HSE06 gives the point defect Se(S) in monazite-type CaSO4 (1/4 substitution) an a of 6.485 Å, a b of 6.985 Å, a c-axis length of 8.178 Å, an average distance from the dopant site to its 4 nearest neighbors of 1.632 Å and a relative change in volume per atom of 2.675 %.
BEEF-vdW gives the (11-20) surface of CoPdNi3 (R3m) (7.6 Å film) a net magnetization of 0.8 μB per atom.
PBEsol predicts that the neutral point defect Cu(i) in chromium silver oxide Cr3AgO8 (P-1, No. 2) (36-atom supercell) (remark: doubtful: it relaxed to a cell whose proportions differ from the given one's by over 8%) has a cell spin magnetic moment of 9.273 Bohr magnetons and a maximum atom-resolved spin moment of 2.157 Bohr magnetons.
MACE-MPA-0 (machine-learned potential) gives the neutral point defect Va(La) (8-fold site) in La3In3Ga intermetallic (P-1, No. 2) (28-atom simulation cell, with respect to the elemental phases) a defect formation enthalpy ΔHf of 2.4 eV.
GW (G0W0@r2SCAN) predicts that H substituting for O (site 1 of 2) in SiO2 (P6322) (1 in 24) has a computed HOMO-LUMO energy gap ΔEHL of 4.359 eV.
r2SCAN predicts that the point defect Al(Mg) in Ga2 Mg1 Se2 Te2 (P1, No. 1) (1/5 substitution) (remark: doubtful) has an energy of substitution of 2.1 eV.
HSE06 gives the neutral point defect Va(Ga) (site 5 of 6) in As1 Ga6 In2 Sb7 (Cm, No. 8) (48-atom supercell) a computed HOMO-LUMO energy gap ΔEHL of 0.000 eV.
PBEsol gives LaScCuNi3 intermetallic (P3m1, No. 156) a DOS near EF (about ±0.4 eV) of 0.819 states/eV per atom and an energy relative to the composition-weighted average of LaScCu4 and LaScNi4 in their P6/mmm forms of 1.844 meV/atom.
r2SCAN gives a (0001) film of Ag3Ga2 intermetallic (t ≈ 11 Å, outermost Ga atoms replaced with In) (remark: doubtful: this method may have relaxed the cell to another structure than the given one) a DOS near EF (about ±0.2 eV) of 0.298 states/eV per atom.
r2SCAN predicts that a (001)-oriented surface of zirconium molybdenum germanide ZrMoGe (Pnma, No. 62) (8.3 Å slab) has an average nearest-neighbor distance ⟨dNN⟩ of 2.643 Å, a slab thickness between the outermost nuclei of 6.615 Å and a closest atom–atom distance of 2.569 Å.
r2SCAN gives the point defect P(Se) (next to 2 Hg and 2 Zn) in Hg1 S1 Se2 Zn2 (Imm2, No. 44) (1/10 substitution) an a of 3.967 Å, a b of 4.046 Å, a c-axis length of 17.53 Å, an average distance from the dopant site to its 4 nearest neighbors of 2.382 Å and a relative change in volume per atom of -1.064 %.
PBEsol predicts that the neutral point defect Ir(Zn) in Sc3Ir2Zn intermetallic (P4/mmm, No. 123) (24-atom supercell) has a DOS near EF (about ±0.4 eV) of 0.460 states/eV per atom.
HSE12s gives a (100)-oriented surface of Pd4Au3Sn intermetallic (I4/mmm, No. 139) (6.3 Å slab) a computed bandgap energy of 0.0 eV.
HSE12s gives C1 Hf1 Sb1 Zr1 (P-3m1, No. 164) a DOS near EF (about ±0.2 eV) of 0.419 states/eV per atom.
HSEsol predicts that the neutral point defect B(i) in tantalum niobium carbide Ta5NbC6 (P-3m1, No. 164) (48-atom supercell) has a DOS near EF (about ±0.4 eV) of 0.252 states/eV per atom.
r2SCAN gives the point defect Na(Ca) in scheelite-type CaMoO4 (I41/a, No. 88) (1/8 substitution) an a of 5.230 Å, a c-axis length of 11.38 Å, an average distance from the dopant site to its 8 nearest neighbors of 2.505 Å and a relative change in volume per atom of 0.155 %.
PBEsol+DMFT predicts that HfZrNb2Sn2 intermetallic (I4mm, No. 107) has a largest persistent d-electron local moment in the paramagnet of 0.116 Bohr magnetons, a max. d-shell μ_inst of 1.725 Bohr magnetons and a quasiparticle mass enhancement 1/Z of 1.062.
TM gives MoFe3Ir12 intermetallic (P4/mmm, No. 123) (remark: not the ground state; doubtful: it includes the strain energy of another functional's geometry) an E_f of -0.1 eV atom⁻¹.
HISS predicts that the (101) surface of Ti5Rh4Pt (P4/mmm) (11.4 Å film) (remark: doubtful: it includes the strain energy of another functional's geometry) has a surface formation energy of 2.1 J m-2.
r2SCAN+D3(BJ)-ATM predicts that a (010)-oriented surface of Rh6CuAl5 intermetallic (Cmmm, No. 65) (18.8 Å slab) has a DOS near EF (about ±0.2 eV) of 0.347 states/eV per atom.
r2SCAN predicts that a (010)-oriented surface of yttrium scandium indium nitride YScInN3 (Pmmn, No. 59) (7.1 Å slab) has an ionization potential of 3.9 eV.
r2SCAN gives the (101) surface of Sc5Cu4Al (P4/mmm) (12.6 Å film) (remark: doubtful) a DOS near EF (about ±0.2 eV) of 0.721 states/eV per atom.
HSE06 predicts that the strontium silver sulfide SrAg2S2 (P-3m1, No. 164) has a computed widest gap in the density of states around EF of 1.833 eV and a computed HOMO-LUMO energy gap ΔEHL of 1.833 eV.
r2SCAN+SOC gives the (010) surface of Nb5Ge (Cmmm) (6.8 Å film) a WF of 5.0 eV.
PBEsol predicts that a (010)-oriented surface of TaW2Mo intermetallic (Immm, No. 71) (4.5 Å slab) has a WF of 4.6 eV.
HISS predicts that Bi2 Cu2 La1 O4 S2 (C2/m, No. 12) has a DOS near EF (about ±0.4 eV) of 0.237 states/eV per atom.
v2-sregTM gives the yttrium ruthenium gallium carbide YRu2Ga2C (P4/mmm, No. 123) a DOS near EF (about ±0.4 eV) of 0.441 states/eV per atom.
LDA+U gives SrV2O5 (Pmmn) a maximum atom-resolved spin moment of 0.971 Bohr magnetons.
Experimentally, PbO2 (P42/mnm) has a volume of 13.88 Å³/atom (diffraction). MACE-MPA-0 (machine-learned potential) gives the lead oxide PbO2 (Pnma, No. 62) a cell volume per atom of 14 Å^3/atom.
PBEsol gives the point defect Se(Cl) in Cl1 Pr1 Te1 (P4/nmm, No. 129) (doped with 12.5% selenium) (remark: doubtful) a cell spin magnetic moment of 15.14 Bohr magnetons and a maximum atom-resolved spin moment of 2.001 Bohr magnetons.
PBEsol gives the (11-20) surface of ScHf3C2S2 (P3m1) (5.0 Å film) a WF of 3.4 eV.
vdW-DF-cx gives the neutral point defect Mo(V) (next to 4 Mo, 4 Pd and 6 V) in V3Mo2Pd intermetallic (P4/mmm, No. 123) (24-atom simulation cell, with respect to the elemental phases) (remark: doubtful: it includes the strain energy of another functional's geometry) a defect formation enthalpy ΔHf of 0.4 eV.